Simulation summary

PBE0 run on InTbO3 in P63cm, #185 finished: unit-cell parameter a = 6.309 Å, lattice parameter c = 12.258 Å [expt.: a = 6.319, c = 12.295 Å (hexagonal YMnO3 type)]
LDA run on Cu2CaBa2Tl2O8 in I4/mmm, #139 finished: mean atomic volume = 13.9 Å³/atom [expt.: volume = 14.52 Å³/atom (diffraction)]
PBE+D3 run on NiSO4·H2O in C2/c (remark: D3 may have made this false) finished: shear modulus (isotropic average) = 33.1 GPa, isotropic modulus of elasticity E = 85.2 GPa, Poisson's ratio (polycrystalline average) = 0.287, elastic constant C11 = 164 GPa, elastic constant C12 = 67.5 GPa, elastic constant C13 = 39.2 GPa
revTPSS run on KH3Se2O6 in Pbcn finished: unit-cell parameter a = 16.687 Å, b lattice parameter = 6.527 Å, lattice parameter c = 6.497 Å
LAK run on hP12-WB2 finished: unit-cell parameter a = 3.019 Å, lattice parameter c = 14.085 Å [expt.: a = 2.983, c = 13.879 Å (X-ray diffraction)]
rVV10 run on perovskite ZrBaS3 finished: mean atomic volume = 25.5 Å³/atom
rVV10 run on covellite CuS finished: magnetization M = 0.00 Bohr magnetons per atom
LAK run on rock salt NaF in Fm-3m, #225 finished: shear modulus (isotropic average) = 37.3 GPa, isotropic modulus of elasticity E = 93.6 GPa, Poisson's ratio (polycrystalline average) = 0.256, elastic constant C11 = 144 GPa, elastic constant C12 = 24.1 GPa, elastic constant C13 = 24.1 GPa [expt.: shear modulus = 31.4 GPa (298 K, ultrasonic pulse superposition), Young's modulus = 76 GPa, Poisson's ratio = 0.234 (298.15 K), C11 = 97 GPa (295 K), C12 = 22.9 GPa (4.2 K)]
r2SCAN with spin-orbit coupling run on argyrodite-type Ag7AsS6, single point on the r2SCAN geometry finished: calculated direct band gap = 0.77 eV
PBEsol run on Ga3SmK3B12S12I in P6322, #182 finished: formation energy per atom = -0.82 eV/atom
HSE06 run on chalcopyrite SnCdAs2 finished: shear modulus (isotropic average) = 26.9 GPa, isotropic modulus of elasticity E = 69.3 GPa, Poisson's ratio (polycrystalline average) = 0.290, elastic constant C11 = 78.8 GPa, elastic constant C12 = 42.8 GPa, elastic constant C13 = 43.4 GPa [expt.: Young's modulus = 75.3 GPa]
optB88-vdW run on SmScO3 in Pnma finished: shear modulus (isotropic average) = 85.6 GPa, isotropic modulus of elasticity E = 220 GPa, Poisson's ratio (polycrystalline average) = 0.285, elastic constant C11 = 299 GPa, elastic constant C12 = 116 GPa, elastic constant C13 = 127 GPa
PBEsol run on double perovskite NbAlCa2O6 finished: mean atomic volume = 11.0 Å³/atom
r2SCAN0 run on Co3S4 in Fd-3m finished: calculated direct band gap = 3.37 eV
vdW-DF-cx run on cubic BAs in F-43m, #216 (remark: without LO-TO splitting) finished: highest phonon wavenumber at q = 0 (without LO–TO splitting) = 685 cm-1 [expt.: highest zone-centre phonon = 697.7 cm⁻¹ (zinc blende, single crystal, Raman spectroscopy)]
BEEF-vdW run on Be3Al2Si6O18 in P6/mcc finished: shear modulus (isotropic average) = 73.0 GPa, isotropic modulus of elasticity E = 191 GPa, Poisson's ratio (polycrystalline average) = 0.311, elastic constant C11 = 286 GPa, elastic constant C12 = 120 GPa, elastic constant C13 = 112 GPa [expt.: shear modulus = 78.8 GPa (beryl, single crystal, 298 K), Poisson's ratio = 0.309 (beryl, single crystal, 298 K, sample of density 2.698 g/cm3, Hill average from single-crystal elastic constants, ultrasonic pulse), C11 = 278.1 GPa (beryl, single crystal, 298 K), C12 = 128.9 GPa (hexagonal, single crystal, 298 K), C13 = 114.5 GPa (beryl, single crystal, 298 K)]
r2SCAN+D4 run on tetragonal CsO2 in I4/mmm finished: unit-cell parameter a = 4.389 Å, lattice parameter c = 7.399 Å [expt.: a = 4.477, c = 7.35 Å (293 K, diffraction)]
PBE0 run on LaPO4 in P21/c finished: electronic contribution to the dielectric constant = 3.16
r²SCAN run on sursassite (Mn2Al3Si3O14H3) finished: unit-cell parameter a = 8.642 Å, b lattice parameter = 5.744 Å, lattice parameter c = 9.680 Å, ∠(a, c) = 109.19 degrees
vdW-DF3-opt2 run on Cd12Ge17B8O58 in P-4, #81 finished: formation energy per atom = -1.84 eV/atom
LDA run on Re2P in Pnma, #62 finished: unit-cell parameter a = 5.503 Å, b lattice parameter = 2.912 Å, lattice parameter c = 9.957 Å [expt.: a = 5.54, b = 2.939, c = 10.04 Å (diffraction, on the paper's own axes)]
r2SCANh run on Ba3MgNb2O9 in P-3m1 finished: total (electronic + ionic) dielectric constant = 37.4 [expt.: static permittivity = 32 (perovskite, ceramic, 2 mol% Mn added, at 9.9 GHz)]
revPBE+D3 run on Nb5Si3 in I4/mcm, #140 finished: mean atomic volume = 15.4 Å³/atom [expt.: volume = 15.91 Å³/atom (diffraction)]
optB88-vdW run on Sn2K2S5 in C2/c, #15 finished: unit-cell parameter a = 11.153 Å, b lattice parameter = 7.724 Å, lattice parameter c = 11.704 Å, ∠(a, c) = 107.95 degrees
r²SCAN run on potassium red bronze (Mo3KO9) finished: site-resolved spin magnetic moment of Mo = 0.00 Bohr magnetons
MS2 run on Ni2Ti4O in Fd-3m, #227 finished: magnetization M = 0.29 Bohr magnetons per atom
PET-MAD (a learned potential that was trained on r2SCAN), at its own relaxed structure and not DFT's run on CsCl-type TlBr in Pm-3m finished: mean atomic volume = 32.2 Å³/atom [expt.: volume = 31.52 Å³/atom (diffraction)]
SCAN run on InMnCu2 in Fm-3m, #225 finished: unit-cell parameter a = 6.146 Å [expt.: a = 6.18 Å (L2_1)]
PBEsol run on Ba4Ag3Ge20 in Pm-3n finished: unit-cell parameter a = 10.804 Å [expt.: a = 10.847 Å (clathrate type I, 298 K)]
r2SCAN+D4 run on NbSe3 in P21/m, #11 finished: B0 = 41 GPa
LDA run on AlNb2C MAX phase finished: B0 = 192 GPa [expt.: bulk modulus = 208 GPa (powder, synchrotron X-ray diffraction in diamond-anvil cell)]
HSE06+D3 run on α-InCl finished: mean atomic volume = 27.9 Å³/atom [expt.: volume = 29.56 Å³/atom (diffraction)]